First-principles data

Compound, Space group, Case, Functional, Remark, Result, experimental value
Al3CaO7Sc, P2_1/c, -, HSE06, -, HSE06 minimum same-k energy spacing from the lowest conduction band to the next near the conduction band minimum (up to 5 eV) 1.02 eV, -
Ga2W, P6_222, -, r2SCAN, -, magnetic moment per atom 0.00 Bohr magnetons per atom, -
iron diantimonide, I4/mcm, -, r2SCAN, -, cell volume per atom 20.5 Å^3/atom, FeSb2 (Pnnm): volume 20.32 Å³/atom (diffraction)
CsCl-type ruthenium monosilicide (110) surface, -, sites: 1, "RPA, on RPBE's structures", -, E_ads(H) from the RPA -0.12 eV, -
BeSb2Sr2 (100) surface, Ibam, -, r2SCAN+rVV10, -, surface energy per unit area 0.51 J m-2, -
CuGaO6Si2 (11-1) surface, C2/c, -, r2SCAN, -, surface energy per unit area 0.65 J m-2, -
Cu3MgCdIn3Si4S16, Pc, -, r2SCAN, -, magnetic moment per atom 0.00 Bohr magnetons per atom, -
La17RuScSi18Zn17, Cm, -, r2SCAN, the magnetic order is undecided, maximum local magnetic moment 0.07 μB; magnetization 0.02 T; abs(P(EF)) 2 %, -
alpha-LiFeO2-type lithium indate, -, H_i center, a hydrogen-like model (on r2SCAN+rVV10's band mass), a hydrogen-like estimate, deepest defect transition level measured from the nearer of the VBM and CBM (HSE06) 0.01 eV; HSE06 donor ionisation energy of interstitial hydrogen (level below EC) 0.01 eV, -
Al17Au18PS36, P-3m1, -, B3LYP, -, formation energy from the elements -0.87 eV atom⁻¹, -
Ga2Hf6Ir, P-62m, compare: mixture, BEEF-vdW against the same mixture relaxed again, -, ΔE vs. competing-phase mixture (BEEF-vdW) 23 meV per atom, -
Al2Ca3O12Te2 (11-1) surface, P1, -, r2SCAN, may be polar, surface energy per unit area 1.44 J m-2, -
Ge3N4, I-43d, -, HSE06, -, formation energy from the elements -0.03 eV atom⁻¹, Ge3N4 (phase not stated): formation enthalpy -61.9 kJ/mol (298 K)
O8Sr6Zr, Fm-3m, -, "an estimate of Ce³⁺'s light (PBEsol ΔSCF and a learned potential's force constants, scaled to measurement)", -, predicted energy of the 5d–4f luminescence of Ce³⁺ 2.41 eV, -
NaO7RbTl2V2, P3, -, HSE06, -, computed minimum direct band gap 3.21 eV; computed band gap in the presence of spin-orbit coupling 2.96 eV, -
NbO(AsO4), Pnma, -, DD-r2SCANH with spin-orbit coupling, -, lowest direct band-to-band transition energy minus band gap in DD-r2SCANH 0.00 eV, -
Co2Zn3, P4132, -, r2SCAN, -, ρ_calc 8.40 g/cm3; E_compound − E_competing phases -23 meV per atom; cohesive energy Ec 2.84 eV atom⁻¹; density of states at the Fermi energy 0.46 per eV per atom, -
AsBa8Bi3Se2, C2, -, r2SCAN, -, formation energy from the elements -1.55 eV atom⁻¹, -
3R-molybdenum sulfoselenide, R3m, -, r2SCAN, -, ion-clamped dielectric constant (r²SCAN) 12.63, -
Ti3O, P6/mmm, -, r2SCAN, -, ρ_calc 4.89 g/cm3; cohesive energy Ec 5.71 eV atom⁻¹; density of states at the Fermi energy 0.054 per eV per atom, -
ScSe3Y (010) surface, Fddd, -, r2SCAN+rVV10, -, surface energy per unit area 0.57 J m-2, -
Ir6Y7, R-3m, -, r2SCAN, -, computed bandgap 0.00 eV, -
orthorhombic yttrium nickelate perovskite, -, -, r2SCAN, -, formation energy from the elements -2.52 eV atom⁻¹, -
scandium tellurate, P321, -, HSE06, -, computed minimum direct band gap 5.09 eV; computed band gap in the presence of spin-orbit coupling 4.99 eV, -